Calculated properties

[HSE06@PBE] GaAlN2 (R-3m): calculated smallest direct gap = 4.172 eV
[PBE0] NaHF2 (R-3m), at 6 GPa: calculated smallest direct gap = 10.60 eV
[DFT-PBE] antifluorite Li2Te (Fm-3m), pressurized to 3 GPa: calculated smallest direct gap = 3.636 eV
[DFT (LDA)] cubic K3Sb (Fm-3m): calculated smallest direct gap = 0.980 eV [measured: band gap = 1.4 eV (cubic, p-type photocathode)]
[PBE+D3] rhombohedral Al4C3, (0001) biaxial strain, ε = -1.6%: calculated smallest direct gap = 2.026 eV
[HSE06@PBE] SrMg2Sb2 (P-3m1): calculated smallest direct gap = 2.146 eV
[revTPSS] MgO: calculated smallest direct gap = 4.679 eV [measured: band gap = 7.8 eV]
[B3LYP] BaO (Fm-3m), at the lattice parameters of SrO: calculated smallest direct gap = 2.743 eV [measured: unstrained BaO (NaCl type, Fm-3m): smallest direct gap = 3.98 eV (single crystal, 2 K, direct gap at X point)]
[DFT-PBEsol] HgBeS2 (R3m), uniaxial ε_[0001] = +3.6%, ε_⊥ = 0: calculated smallest direct gap = 0.481 eV
[HSE06@PBE] 3C-SiC (F-43m), +2% biaxial strain in the (110) plane: calculated smallest direct gap = 5.443 eV [measured: unstrained SiC (cubic, F-43m): smallest direct gap = 6.0 eV (300 K)]
[DFT-PBEsol] InGa2P3 (I-4m2): calculated smallest direct gap = 1.148 eV
[revTPSS] rock-salt BaS (Fm-3m): calculated smallest direct gap = 2.367 eV [measured: smallest direct gap = 3.94 eV (NaCl type, single crystal, 2 K, direct gap at X point)]
[HSE06@PBE] Bi2O2S (P-3m1): calculated smallest direct gap = 2.821 eV
[DFT-PBEsol] half-Heusler NiYSb, (001) biaxial strain, ε = +2.4% (remark: doubtful: the gap is so narrow that the bands may be crossed or inverted): calculated smallest direct gap = 1.073 eV
[HSE06@PBE] NaI (Fm-3m): calculated smallest direct gap = 4.653 eV [measured: band gap = 5.96 eV (from Wannier series limit, n=1 and 2 lines, optical exciton series)]
[hybrid DFT (HSE06)] Ge3Si (P-4m2), +4.5% uniaxial strain along [001], other dimensions held: calculated smallest direct gap = 1.032 eV